Calculated properties

FeRhCaAsP [Imm2]; PET-OMat-S (machine-learned potential); atomic volume: 16.6 Å^3/atom
Zr₅Se₃S [Cm]; DFT (PBEsol); atomic volume: 21.0 Å^3/atom
HfZr₄SiN₂ [P6̄m2]; DFT (PBEsol); atomic volume: 16.2 Å^3/atom
calcium nickel silicide CaNiSi₂ [P6₃/mmc], [0001] axis strained uniaxially by -1%; r2SCAN+rVV10; atomic volume: 16.9 Å^3/atom
Ag; HSE06 hybrid DFT; atomic volume: 17.7 Å^3/atom [measured: volume = 17.05 Å³/atom (293 K, diffraction)]
PbSnTe2 [P4/mmm]; DFT-LDA; atomic volume: 32.0 Å^3/atom
hafnium cobalt silicide HfCoSi [Pnma], ε_biax = +1.2% in the (001) plane; PET-OMat-S (machine-learned potential); atomic volume: 14.6 Å^3/atom
gallium bromide GaBr₂ [P3̄m1]; BEEF-vdW; atomic volume: 30.8 Å^3/atom
Ag-In-Sn compound Ag₁₂In₃Sn [P4/mmm]; DFT (PBEsol); atomic volume: 17.9 Å^3/atom
D022 VPt3 [I4/mmm]; DFT-LDA; atomic volume: 14.1 Å^3/atom [measured: volume = 14.36 Å³/atom (diffraction)]
lithium lanthanum antimonide Li₃LaSb₂ [P3̄m1]; DFT (PBEsol); atomic volume: 22.3 Å^3/atom
lithium lead chromium oxide Li₂PbCrO₄ [I4̄2m]; DFT (PBEsol); atomic volume: 11.9 Å^3/atom
calcium vanadium oxide CaV₂O₆ [P3̄1m]; CHGNet 0.3.0 (machine-learned potential); atomic volume: 12.2 Å^3/atom
LaO2 [Fm-3m]; WC; atomic volume: 15.4 Å^3/atom
C₁₂H₁₂N₂Te₂ [P1̄]; r2SCAN+D3(BJ)-ATM; atomic volume: 11.4 Å^3/atom [measured: volume = 11.63 Å³/atom (93 K, diffraction)]
BiZnMgSbN₄ [Pc], ε_biax = -1% in the (001) plane; r2SCAN meta-GGA; atomic volume: 14.8 Å^3/atom